According to r²SCAN+D3(BJ)-ATM, monoclinic Ag7Cu3 in C2/m (at a pressure of 12 GPa) has a density of states within about 0.2 eV of the Fermi energy of 0.241 states/eV per atom.

At the LDA level, tetragonal Al2O (aluminum(I) oxide) in I41/amd shows a calculated band-gap energy of 0.00 eV.

According to optPBE-vdW, ZrCoSi in Pnma (+2.4% biaxial strain in the (010) plane, other dimensions held) has a density of states within about 0.4 eV of the Fermi energy of 0.774 states/eV per atom, a strain energy per atom of 18.84 meV per atom and a mean in-plane stress (negative in compression) of 8.007 GPa.

According to HSE, CoPt2In3 in P-3m1 has a magnetic moment of 0.32 μ_B/atom.

At the AM05 level, Pb2RuTaO6 in P4/mmm (+1% biaxial strain in the (110) plane) shows a magnetic moment of 0.08 μ_B/atom.

According to sX-LDA, rhombohedral VSb3Te8 in R-3m has a largest local spin magnetic moment μ_spin of 2.593 μB.

According to HSE06+D3(BJ), monoclinic Zr2TaS5Te in Cm (under biaxial strain of -1% in the (001) plane) has a strain energy per atom of 1.959 meV per atom and a mean in-plane stress (negative in compression) of -1.431 GPa.

At the r²SCAN level, tetragonal Co3Al4 in I4/mmm shows a ρ of 5.381 g/cc, a mean nearest-neighbour (NN) spacing of 2.463 Å, a cell length a of 3.018 Å, a length of lattice vector c of 19.29 Å and a mean first-shell distance at the Co site of 2.504 Å.

At the GGA-PBEsol level, rhombohedral USn in R-3m (+2.4% [0001] uniaxial strain, lateral dimensions fixed) shows a mean nearest-neighbour (NN) spacing of 3.082 Å, a shortest center-to-vertex distance in the Sn coordination polyhedron of 3.082 Å and a longest Sn–neighbour distance in the first coordination sphere of 3.337 Å.

At the r²SCAN level, rhombohedral Ca2TiRh3 in R-3m (under biaxial strain of +1.2% in the (11-20) plane) shows a calculated band-gap energy of 0.00 eV.

At the GGA-PBEsol level, hexagonal Mn3Sn in P63/mmc shows a formation energy per atom of 0.10 eV/atom.

According to MS1, orthorhombic NbSiC2 in Pmc21 has a density of states within about 0.2 eV of the Fermi energy of 0.383 states/eV per atom.

According to GGA-PBEsol, L12 FePt3 in Pm-3m (remark: not the ground state) has a volume of 14.3 A^3/atom. As measured, FePt3 (Pm-3m) has a volume of 14.42 Å³/atom (diffraction).

At the LAK level, NiAs-type ScTe in P63/mmc shows an optical reflectance for 589 nm light of 14.80 %, a n(589 nm) of 1.688, an optical extinction coefficient at a wavelength of 589 nm of 0.837, a n(193 nm) of 1.836 and an optical extinction coefficient at a wavelength of 193 nm of 2.382.

According to MGGAC, monoclinic Al4SeS3 in Cm (remark: doubtful) has an effective mass of electrons of 0.48 m0.

At the PET-MAD-S 1.6 (machine-learned potential) level, tetragonal CsBe4As3 in P4/mmm (+1.5% axial strain in the [001] direction) shows a strain energy per atom of 0.884 meV per atom and an applied uniaxial stress (σ > 0 for tension) of 0.995 GPa.

According to GGA-PBEsol, tetragonal ZrPd5Ag2 in I4/mmm has an optical reflectance for 589 nm light of 61.68 %, a n(589 nm) of 3.915, an optical extinction coefficient at a wavelength of 589 nm of 4.088 and an optical extinction coefficient at a wavelength of 193 nm of 1.840.

At the r²SCAN level, tetragonal HfTiGe in P4/nmm ((110) plane strained biaxially by +3%, remaining dimensions unchanged) shows a calculated band-gap energy of 0.00 eV.

At the GGA-PBEsol level, orthorhombic CdMgSeTe in Pmn21 shows a mh* (harmonic average over directions) of 0.480 m0, a G_VRH of 14.14 GPa, a Hill Young's modulus EH of 38.27 GPa, a ν_VRH of 0.353 and a longitudinal wave speed cL in a polycrystal of 3.624 km/s.

According to HSEsol, tetragonal Ta2Mo3 in I4/mmm has a calculated band-gap energy of 0.00 eV.

At the r²SCAN level, MnSi2 in Fm-3m shows a volume of 14.1 A^3/atom.

According to rVV10, monoclinic CHN5O3 in Cc (remark: doubtful) has a mh* (harmonic average over directions) of 4.345 m0.

According to r²SCAN+rVV10, cubic RhCu7 in Fm-3m (under biaxial strain of +1% in the (001) plane) has a calculated band-gap energy of 0.00 eV.

At the HSE12s level, Ag2AlGaO4 in R-3m shows an elastic tensor component C33 of 497.2 GPa, an elastic tensor component C44 of 15.02 GPa and a ν_VRH of 0.351.

At the optB88-vdW level, monoclinic Ga4BAs3Sb2 in Cm shows a mh* (harmonic average over directions) of 0.060 m0.

According to AM05, tetragonal Li2SrGeSe4 in I-42m (at a pressure of 1 GPa) has a mh* (harmonic average over directions) of 0.611 m0.

According to HSE, cubic ScCuZnAl in F-43m has a calculated band-gap energy of 0.00 eV.

According to r²SCAN, monoclinic Rh3Ru5 in P2/m (at a pressure of 6 GPa) has a longest Ru–neighbour distance in the first coordination sphere of 2.679 Å and a relative change in volume ΔV/V0 of -1.799 %.

At the r²SCAN level, tetragonal Ag2CuSiO4 in I-4 shows a volume of 12.9 A^3/atom.

According to MS1, cubic PdCd in Pm-3m has a volume of 16.9 A^3/atom. In experiments on PdCd (P4/mmm), the volume is 16.64 Å³/atom (diffraction).

At the HSE level, hexagonal Sr2NiCuP2 in P-6m2 shows a lowest zone-center optical phonon frequency (negative if imaginary) of 93.79 1/cm.

According to r²SCAN, monoclinic Nb4Co3Ni3Cu2 in Pm (under biaxial strain of -1.6% in the (001) plane) has a cell length a of 4.703 Å, a length of lattice vector b of 7.552 Å, a length of lattice vector c of 4.834 Å, a ρ of 9.414 g/cc, a mean nearest-neighbour (NN) spacing of 2.449 Å and a shortest center-to-vertex distance in the Nb coordination polyhedron of 2.659 Å.